Calculated properties

When In<sub>5</sub>Se<sub>5</sub>Br<sub>3</sub> (P3m1, #156) is calculated with DFT-HSE06, the computed bandgap is 1.93 eV.
We ran r2SCAN+rVV10 on Sc2RuSi2 (C2/m) and found that its computed bandgap is 0.00 eV.
When the Cs-Au-Zn compound CsAu<sub>3</sub>Zn<sub>4</sub> (P4/mmm, #123) is calculated with DFT-r2SCAN, the computed bandgap is 0.00 eV.
When the lanthanum bismuth selenide LaBiSe<sub>3</sub> (Pnma, #62) is calculated with DFT-HSE06, the computed bandgap is 1.78 eV.
We ran DFT-r2SCAN on the Pt-Sn compound PtSn<sub>4</sub> (Ccce, #68) and found that its computed bandgap is 0.00 eV. Experimentally, it has a band gap of 0 eV (orthorhombic PtSn4 type, metallic, no gap).
When HgCd(CO<sub>3</sub>)<sub>2</sub> (P2, #3) is calculated with DFT-HSE06, the computed bandgap is 3.33 eV.
When AlSiSe3 (R-3) is calculated with r2SCAN+rVV10, the computed bandgap is 2.19 eV.
When the rubidium silver copper telluride RbAg<sub>2</sub>CuTe<sub>2</sub> (C2/m, #12) is calculated with DFT-HSE06, the computed bandgap is 1.13 eV.
When the lithium copper niobium oxide LiCuNb<sub>2</sub>O<sub>6</sub> (R3, #146) is calculated with an optimally tuned hybrid with spin-orbit coupling, the computed bandgap is 2.68 eV.
We ran DFT-r2SCAN on YGe3 (Cmcm) and found that its computed bandgap is 0.00 eV.
We ran DFT-r2SCAN on the lanthanum bismuth aluminum oxide LaBiAl<sub>2</sub>O<sub>6</sub> (R3, #146) and found that its computed bandgap is 3.89 eV.
We ran HSE06+D3 on CuSe2Br (P21/c) and found that its computed bandgap is 1.95 eV.
We ran DFT-r2SCAN on K<sub>2</sub>Li<sub>2</sub>SiSe<sub>4</sub> (C222, #21) and found that its computed bandgap is 2.36 eV.
We ran DFT-HSE06 on KLiTe (P4/nmm) and found that its computed bandgap is 3.37 eV.
When the copper aluminum tantalum sulfide Cu<sub>2</sub>Al<sub>3</sub>TaS<sub>8</sub> (R-3m, #166) is calculated with DFT-r2SCAN, the computed bandgap is 0.22 eV.
We ran GW (G₀W₀@r2SCAN) on CaGeN<sub>2</sub> (I-42d, #122) and found that its computed bandgap is 4.33 eV.